According to DFT (PBEsol), LaAgOS (lanthanum silver oxysulfide) (P3m1) has a volume of 21.4 A^3/atom. Experimentally, LaAgOS (P4/nmm) has a volume of 18.74 Å³/atom (diffraction).
At the PBE+U level, Fe1 Mg2 O8 V3 (C2/m) shows a volume of 11.2 A^3/atom.
According to MACE-MPA-0 (machine-learned potential), zinc blende aluminum arsenide (at 6 GPa) has a volume of 22.0 A^3/atom. When AlAs (F-43m) at ambient pressure is measured, the volume is 22.67 Å³/atom (diffraction).
At the PET-OMat-S+D3(BJ) (machine-learned potential) level, 4H-silicon carbide (-0.8% biaxial strain in the (0001) plane) shows a volume of 10.1 A^3/atom. Experimentally, unstrained SiC (R3m) has a volume of 10.35 Å³/atom (diffraction).
At the GFN1-xTB (tight binding) level, WS2 (tungsten disulfide) (P6_3/mmc) (-0.8% biaxial strain in the (0001) plane) shows a volume of 16.9 A^3/atom. When unstrained WS2 (P63/mmc) is measured, the volume is 17.68 Å³/atom (diffraction).
According to WC, cubic CsSnBr3 (Pm-3m) has a volume of 38.2 A^3/atom.
According to PBE+D3(BJ), Au1 P2 Sb1 Se6 (C2) has a volume of 24.8 A^3/atom.
At the DFT (PBEsol) level, Al1 In1 N7 Sc5 (Cm) (-2.4% biaxial strain in the (001) plane) shows a volume of 10.6 A^3/atom.
According to PBE+D3(BJ), Mo2 Re1 S8 W1 (P-6m2) has a volume of 17.2 A^3/atom.
At the PET-MAD-S 1.6 (machine-learned potential) level, antifluorite lithium oxide (at 16 GPa) shows a volume of 6.9 A^3/atom. When Li2O (Fm-3m) at ambient pressure is measured, the volume is 8.23 Å³/atom (diffraction).
At the PW91 level, Li2TaNbO6 (R3) shows a volume of 11.0 A^3/atom.
At the PET-OMat-S (machine-learned potential) level, WMoC2 (P63/mmc) (-1.5% biaxial strain in the (0001) plane) shows a volume of 10.3 A^3/atom.
According to DFT (PBE), Hf1 O6 Si1 Sn1 (P222_1) (P2221 order with 100% unlike pairs) has a volume of 20.4 A^3/atom.
According to DFT (PBE), ordered In0.5Al0.5Sb (P3m1) has a volume of 33.2 A^3/atom.
According to DFT (PBE), Ag1 Bi2 Cu2 Ni3 (Pmm2) (-1.6% uniaxial strain along [010]) has a volume of 16.3 A^3/atom.
At the GFN1-xTB (tight binding) level, W3MoS7Se (P3m1) (-1% biaxial strain in the (0001) plane) shows a volume of 17.0 A^3/atom.